DFT results

With HSE03, we obtain for the barium zirconium titanium oxide Ba3ZrTi2O9 (P4/mmm) (+1.5% equibiaxial strain in (100)) a computed direct band gap of 3.115 eV.

Calculations on As2B5NP2 (R3m) with r2SCAN (remark: doubtful: the gap is so narrow that the bands may be crossed or inverted) yield a computed direct band gap of 0.114 eV.

With PBEsol, we obtain for the cadmium zinc selenide Cd2ZnSe3 (I-4m2) a computed direct band gap of 0.617 eV. As measured, Cd2ZnSe3 (alloy, P63mc) has a band gap of 1.99 eV (295 K, photoluminescence).

With PBE+D3, we obtain for trigonal Te (P3221) (at 1.5 GPa) (remark: doubtful: the gap is so narrow that the bands may be crossed or inverted) a computed direct band gap of 0.031 eV. In experiments on Te (P3221) at ambient pressure, the band gap is 0.33 eV.